formula & space group & case & experiment & functional & result \\
\hline
LaAgZnAs2 & #156 & [1-100], [0001] shear strain component = +5.4% & - & PBEsol & lowest zone-center optical phonon frequency (negative if imaginary) 55.26 1/cm \\
Fe6Co2PtNi3 & #6 & +2.4% (001) biaxial strain, out-of-plane dimension fixed & - & PBE & N(E) within ~0.4 eV of E_F 0.963 states/eV per atom; spin polarization ratio near the Fermi energy -56.60 %; largest atomic spin magnetic moment 2.765 μB; mean in-plane stress (negative in compression) 8.766 GPa \\
HfZrGe2O8 & #82 & external pressure of 2.5 GPa & - & PBE & volumetric change -1.161 % \\
InGaN2 & R-3m & - & In0.5Ga0.5N (alloy, wurtzite, P63mc): band gap = 1.75 eV (film, 295 K, optical absorption) & PBE & calculated min. direct gap 0.360 eV \\